cubic perovskite YRh$_{3}$B by LDA -> volume 14.0 Å³/atom; vs lab value: volume = 14.44 Å³/atom (diffraction)
BaHgO$_{2}$ (R$\bar{3}$m) by GGA-PBEsol -> volume 23.4 Å³/atom; vs lab value: BaHgO2 (P6322): volume = 20.59 Å³/atom (diffraction)
CsCl-type MgPd (Pm$\bar{3}$m), +1% biaxial strain in the (001) plane by r²SCAN -> volume 15.6 Å³/atom; vs lab value: unstrained MgPd (Pm-3m): volume = 15.19 Å³/atom (diffraction)
rock-salt BaTe (Fm-3m) by TPSS -> volume 44.0 Å³/atom; vs lab value: volume = 42.62 Å³/atom (diffraction)
NiAl (P-6m2) by GGA-PBE -> volume 12.6 Å³/atom; vs lab value: NiAl (Pm-3m): volume = 11.96 Å³/atom (diffraction)
rock-salt CaTe (Fm-3m) by revPBE -> volume 34.0 Å³/atom; vs lab value: volume = 31.93 Å³/atom (diffraction)
AgSn (I4$_{1}$/amd) by PET-OMAD-S (machine-learned potential) -> volume 20.8 Å³/atom
Al$_{4}$As$_{3}$Sb (P3m1) by GGA-PBEsol -> volume 24.4 Å³/atom
CoNiSi4 (R-3m) by GGA-PBEsol -> volume 12.6 Å³/atom
face-centered cubic gold by r²SCAN -> volume 17.8 Å³/atom; vs lab value: volume = 16.88 Å³/atom (293 K, diffraction)
C (R-3m) by GFN1-xTB (tight binding) -> volume 8.7 Å³/atom; vs lab value: C (Fd-3m): volume = 5.67 Å³/atom (293 K, diffraction)
bromellite (beryllium monoxide), -0.5% biaxial strain in the (0001) plane by MACE-MPA-0 (machine-learned potential) -> volume 7.0 Å³/atom; vs lab value: unstrained BeO (P63mc): volume = 6.90 Å³/atom (diffraction)
diamond-cubic germanium by r²SCAN -> volume 22.9 Å³/atom; vs lab value: volume = 22.64 Å³/atom (298 K, diffraction)
NaCl-type caesium fluoride by GGA-PBE -> volume 28.5 Å³/atom; vs lab value: volume = 27.11 Å³/atom (diffraction)
alpha-hafnium metal, +2% biaxial strain in the (0001) plane by r²SCAN -> volume 23.0 Å³/atom; vs lab value: unstrained Hf (P63/mmc): volume = 22.35 Å³/atom (diffraction)
Hf$_{3}$ZrN$_{4}$ (Pm$\bar{3}$m) by PET-OMat-S (machine-learned potential) -> volume 11.8 Å³/atom
rutile germanium(IV) oxide, -1.2% biaxial strain in the (001) plane by SCAN -> volume 9.2 Å³/atom; vs lab value: unstrained GeO2 (P42/mnm): volume = 9.26 Å³/atom (diffraction)
Li$_{4}$SeS (P4/mmm) by GGA-PBE -> volume 16.9 Å³/atom
VTaCP (P$\bar{6}$m2) by r²SCAN -> volume 15.4 Å³/atom
LaZn5 (P6/mmm) by optB88-vdW -> volume 17.7 Å³/atom; vs lab value: volume = 18.36 Å³/atom (296 K, diffraction)
Li$_{2}$MgZnAs$_{2}$ (P$\bar{4}$m2) by PET-OMAD-S (machine-learned potential) -> volume 18.2 Å³/atom
SrZn$_{2}$Sb$_{2}$ (P$\bar{3}$m1) by PBE+D3(BJ) -> volume 26.8 Å³/atom; vs lab value: volume = 27.06 Å³/atom (diffraction)
elemental tantalum (Ta) (Im$\bar{3}$m), at 1.5 GPa by EAM (force field) -> volume 17.9 Å³/atom; vs lab value: Ta (Im-3m) at ambient pressure: volume = 18.01 Å³/atom (diffraction)
defect chalcopyrite ZnGa2Te4 (I-4) by GGA-PBEsol -> volume 29.6 Å³/atom
Cs2AgSbCl6 double perovskite (Fm-3m) by GGA-PBEsol -> volume 29.5 Å³/atom; vs lab value: volume = 30.32 Å³/atom (213 K, diffraction)
zinc-blende ZnS (F-43m) by PBE+D3(BJ) -> volume 19.5 Å³/atom; vs lab value: volume = 19.78 Å³/atom (diffraction)
Ga$_{2}$AlPN$_{2}$ (I$\bar{4}$m2) by GGA-PBEsol -> volume 13.5 Å³/atom
cubic zinc monoselenide by GGA-PBEsol -> volume 22.4 Å³/atom; vs lab value: volume = 22.55 Å³/atom (diffraction)
BaAu$_{2}$ (P6/mmm) by GGA-PBEsol -> volume 27.2 Å³/atom; vs lab value: volume = 27.44 Å³/atom (diffraction)
TaPd$_{2}$ (Immm) by PET-OMAD-S (machine-learned potential) -> volume 15.3 Å³/atom; vs lab value: volume = 15.36 Å³/atom (diffraction)
TaV$_{2}$N$_{3}$ (P$\bar{6}$m2) by PET-MAD-S 1.6 (machine-learned potential) -> volume 9.4 Å³/atom
antifluorite disodium selenide (Fm$\bar{3}$m), at 1 GPa by LDA -> volume 23.6 Å³/atom; vs lab value: Na2Se (Fm-3m) at ambient pressure: volume = 26.31 Å³/atom (diffraction)